hybrid DFT (HSE06) gives Ga2Ti2O7 (C2/m, no. 12) a computed VBM–CBM gap of 4.67 eV.
HSEsol predicts that MgZn5Se2Te4 (P3m1, no. 156) (on the lattice of MgCd5Se2Te4) has a computed VBM–CBM gap of 1.17 eV.
HSE12s predicts that NbMoAs4 (P2/m, no. 10) has a computed VBM–CBM gap of 0.00 eV.
TASK predicts that Cs2SF2Br4 (I4/mmm, no. 139) has a computed VBM–CBM gap of 2.13 eV.
DFT-PBEsol predicts that niobium monoboride (Pnma, no. 62) has a computed VBM–CBM gap of 0.00 eV. Experimentally, NbB (B_f, Cmcm) has a band gap of 0 eV (a metal, no gap).
mBEEF gives potassium tetratitanate (C2/m, no. 12) (+2.4% uniaxial strain along [010]) a computed VBM–CBM gap of 3.63 eV. Experimentally, unstrained K2Ti4O9 (C2/m) has a band gap of 3.54 eV (optical absorption edge).
GW (G₀W₀@PBEsol) predicts that C4H4O2 (P21) (+1% biaxial strain in the (001) plane) has a computed VBM–CBM gap of 6.84 eV.
HISS predicts that VRu3 (Pm-3m, no. 221) has a computed VBM–CBM gap of 0.00 eV.